DFT results

crystal  space group  system  functional  V/N [Å³ per atom]  experimental value
ZnIn2Se4  I-4  -  r2SCAN+rVV10  26.8  volume 26.60 Å³/atom (diffraction)
Cu2MgSn3S8  R-3m  no spin  r²SCAN  20.3  -
Li7Ta5O16  P1  no spin  r2SCAN+U  11.2  -
La6Ir2O  P21/c  -  r2SCAN+rVV10  27.2  -
YPdCu  Pmma  -  r²SCAN  19.3  -
SrIn2Se4  Fddd  -  r2SCAN+rVV10  29.1  -
Heusler Rh2MnSn  Fm-3m  -  r²SCAN  15.3  volume 15.27 Å³/atom (diffraction)
Hf6Os7Al16  Fm-3m  -  GGA-PBEsol  15.8  -
Ni2O(PO4)  Pnma  -  r²SCAN  10.2  -
Cd3SiO5  P4/nmm  -  r²SCAN  12.9  -
Na2BaSi4  Ima2  -  r²SCAN  26.3  volume 26.21 Å³/atom (296 K, diffraction)
BaPd2Zn2  I4/mmm  -  r2SCAN+rVV10  20.8  -